Q: What does GGA-PBE give for orthorhombic zinc germanium dinitride in Pna2_1?
A: The total-energy difference E − E_Ima2 is -427.4 meV per atom.

Task: estimate the GGA-PBEsol result for TiNbSi2 in Cmmm (+1.2% biaxial strain in the (001) plane).
Answer: V/N 15.1 Å^3/atom

Task: estimate the r²SCAN result for SrCaGaTaO6 in I-4.
Answer: V/N 12.0 Å^3/atom

Task: estimate the GGA-PBEsol result for Ir4GeSi3 in Pm.
Answer: electronic density of states near the Fermi level (within about 0.2 eV) 0.448 states/eV per atom

Measurements on unstrained Bi2Se3 (R-3m) find a volume of 28.38 Å³/atom (diffraction).
Q: What does GFN1-xTB (tight binding) give for rhombohedral Bi2Se3 in R-3m (+1.6% biaxial strain in the (0001) plane)?
A: The V/N is 26.0 Å^3/atom.

Task: estimate the MACE-MPA-0 (machine-learned potential) result for Pb2TiSnO6 in I4mm (biaxially strained by -0.5% in the (001) plane).
Answer: strain energy per atom 0.323 meV per atom and half-trace of the in-plane stress tensor (compression negative) -0.682 GPa

Q: What does EAM (force field) give for Mg2Cu3Au in R-3m (remark: doubtful: it relaxed to a cell whose proportions differ from the given one's by over 8%)?
A: The softest optical mode frequency at q = 0 (negative if unstable) is 37.67 cm^-1.

Task: estimate the PET-OMat-S (machine-learned potential) result for PtCoNi2Si8 in P4mm.
Answer: compression modulus 147 GPa

Task: estimate the GGA-PBEsol result for Ag2PbPAs in P4mm.
Answer: ΔE_f 0.24 eV per atom

Task: estimate the GGA-PBE result for Cr5In3Ge in P-3c1.
Answer: ΔE_f 0.41 eV per atom

Task: estimate the r²SCAN result for ordered KTa0.5Nb0.5O3 in Pmm2 (remark: doubtful: it includes the strain energy of another functional's geometry).
Answer: ΔE_f -2.88 eV per atom

Experimentally, SnO2 (P42/mnm) has a volume of 11.92 Å³/atom (diffraction).
Q: What does rev-vdW-DF2 give for cubic fluorite stannic oxide?
A: The V/N is 11.1 Å^3/atom.

Task: estimate the PBE+D3(BJ) result for ScB7N8 in Cm (uniaxially strained by +1% along [010]) (remark: doubtful).
Answer: hole effective mass (harmonic mean over directions) 1.754 m0

Q: What does PBE+U give for GdWB4 in Pbam?
A: The lattice constant a is 6.067 Å, the b is 11.73 Å and the lattice parameter c is 3.652 Å.

Q: What does rigid-ion Morse (force field) give for BaSrTi2O6 in Cm (remark: doubtful)?
A: The V/N is 12.4 Å^3/atom.

Task: estimate the GGA-PBE result for GaBAsSb in R3m.
Answer: mass density 5.463 g/cm3, mean nearest-neighbour distance 2.245 Å, lattice constant a 3.888 Å, lattice parameter c 19.31 Å and average Ga-site bond length (4 nearest neighbors) 2.490 Å

Q: What does SevenNet-0 (machine-learned potential) give for Ge2SiN4 in Cc (biaxially strained by -3% in the (010) plane)?
A: The strain energy per atom is 25.95 meV per atom and the half-trace of the in-plane stress tensor (compression negative) is -13.16 GPa.

Task: estimate the GGA-PBEsol result for ordered Sc0.5Al0.5N in P3m1.
Answer: softest optical mode frequency at q = 0 (negative if unstable) 207.1 cm^-1

Task: estimate the GFN1-xTB (tight binding) result for GeSi3 in R3m (-1.2% biaxial strain in the (0001) plane).
Answer: strain energy per atom 3.621 meV per atom and half-trace of the in-plane stress tensor (compression negative) -2.177 GPa

When unstrained VO2 (C2/m) is measured, the volume is 11.42 Å³/atom (diffraction).
Q: What does GGA-PBE give for vanadium(IV) oxide(B) (biaxially strained by +1.6% in the (001) plane)?
A: The V/N is 11.6 Å^3/atom.

As measured, Na3SbSe4 (I-43m) has a volume of 26.38 Å³/atom (diffraction).
Q: What does GGA-PBEsol give for cubic sodium tetraselenoantimonate in I-43m?
A: The V/N is 25.4 Å^3/atom.

Measurements on SiC (P63mc) find a volume of 10.36 Å³/atom (6-layer polytype, diffraction).
Task: estimate the DFT-LDA result for moissanite-6H (carborundum).
Answer: V/N 10.3 Å^3/atom

Task: estimate the GGA-PBE result for Na2TaNbO6 in P4/m (+1% biaxial strain in the (001) plane) (remark: doubtful).
Answer: CBM effective mass 0.43 m0

Q: What does MACE-MPA-0 (machine-learned potential) give for Th3Tl5 in Cmcm (biaxially strained by +0.5% in the (001) plane)?
A: The strain energy per atom is 0.442 meV per atom and the half-trace of the in-plane stress tensor (compression negative) is 0.486 GPa.